DFT results

## alpha-Al2O3 (space group R-3c)
RPBE results
remark: doubtful: it includes the strain energy of another functional's geometry
ΔE$_f$: -2.79 eV per atom
experiment: formation enthalpy = -3.469 eV/atom (alpha, 298 K)

## Al1 O4 V1 (space group #119), (100) face, d$_{slab}$ = 7.4 Å
PBE results
conduction band minimum below the vacuum level: 6.66 eV

## Al2 Ru1 (space group #225), (110) face, d$_{slab}$ = 12.2 Å
LDA results
mean nearest-neighbour (NN) spacing: 2.464 angstrom
z$_{max}$ − z$_{min}$ of the slab's atomic positions: 10.31 angstrom
min. internuclear distance: 2.428 angstrom

## O4 Ti1 Zn2 (space group #91), neutral zinc antisite on the titanium site, 28-atom supercell
PBE results
remark: doubtful: the moment doesn't fit the electron count, so bands are partly filled on this k-mesh
net spin magnetisation per cell: 1.333 μ_B
highest spin magnetic moment among all atomic sites: 0.128 μ_B

## Mo1 S3 Se1 W1 (space group #156), substitutional phosphorus on the sulfur site (site 3 of 6), 16.7% P-doped
r2SCAN results
calculated occupied-unoccupied gap: 0.000 eV

## Hf1 O7 Si1 Y2 (space group #8)
PBEsol results
electron effective mass m*: 0.48 m₀

## Hf1 N2 Zr1 (space group #2), neutral nitrogen-site vacancy (next to 2 Hf and 4 Zr), 32-atom supercell
PBE results
avg. 1NN radial relaxation around the defect (+ outward, − inward): 0.045 angstrom
maximum atomic displacement in the host lattice: 0.075 angstrom

## As2 Br2 Sc1 V1 (space group #6), 2D form, layer count 1
LDA results
remark: doubtful
ionization potential: 5.32 eV

## Li3In (space group Fm-3m), (110) surface, 9.4 Å film
PBE results
E$_{surf}$: 0.64 J m-2

## Cl6 Li2 Re1, neutral rhenium antisite on the lithium site in a sheet, 36-atom supercell
PBE results
ionization potential: 5.50 eV

## orthorhombic ZnGeN$_2$, (010) face, d$_{slab}$ = 9.7 Å
HSE06@PBE results
ionization potential: 6.94 eV

## rock-salt CsF
PBEsol results
volume per atom: 26.3 Å³ per atom
experiment: volume = 27.11 Å³/atom (diffraction)

## Ge1 Ni8 Si3 (space group #6), neutral silicon-site vacancy (site 3 of 3), 24-atom supercell
r2SCAN results
remark: doubtful: the average over energy may be far from the value at the Fermi level itself, and can even change the other way
mean density of states in a window of roughly ±0.4 eV centred on E$_F$: 0.479 states/eV per atom

## CuPt-ordered InAlP2 (space group R3m), neutral In-on-Al antisite, 28-atom cell, from the pure elements
PBEsol results
defect formation enthalpy ΔH$_f$: 0.64 eV

## Ge2 Sb2 Te5 (space group #2), (100) face, d$_{slab}$ = 10.2 Å
PBEsol results
conduction band minimum below the vacuum level: 4.34 eV

## CrB-type ScSi (space group Cmcm), (001) surface, 7.3 Å film
PBEsol results
calculated energy band gap: 0.00 eV
experiment: bulk ScSi (Cmcm): band gap = 0 eV (metallic, no gap)

## Ga1 In1 N2 (space group #8), (010) face, d$_{slab}$ = 5.0 Å
HSE06@PBE results
conduction band minimum below the vacuum level: 4.50 eV

## Mg5 S3 Se2 (space group #8)
PBEsol results
volume per atom: 23.9 Å³ per atom

## cubic BaCl2 (space group Fm-3m), (111) surface, 4.2 Å film
LDA results
conduction band minimum below the vacuum level: 2.16 eV

## thortveitite-type In$_2$Ge$_2$O$_7$, (110) face, d$_{slab}$ = 15.9 Å
BLYP results
ionization potential: 7.26 eV

## As1 O1 Ta1 (space group #14), (010) face, d$_{slab}$ = 5.6 Å
PBEsol results
E$_{surf}$: 0.62 J m-2

## Li2TaNbO6 (space group R3), neutral Nb vacancy, 40-atom cell
HSE06+D3(BJ)-ATM results
calculated width of the largest electronic gap close to E$_F$: 2.492 eV
calculated occupied-unoccupied gap: 0.000 eV
net spin magnetisation per cell: 5 μ_B
highest spin magnetic moment among all atomic sites: 0.944 μ_B

## Al7 Ga1 (space group #166), (11$\bar{2}$0) face, d$_{slab}$ = 6.9 Å
r2SCAN+D3(BJ)-ATM results
vacuum work function: 4.12 eV

## Ce1 Cu1 Sb2 (space group #129), (100) face, d$_{slab}$ = 4.3 Å
PBEsol results
calculated energy band gap: 0.00 eV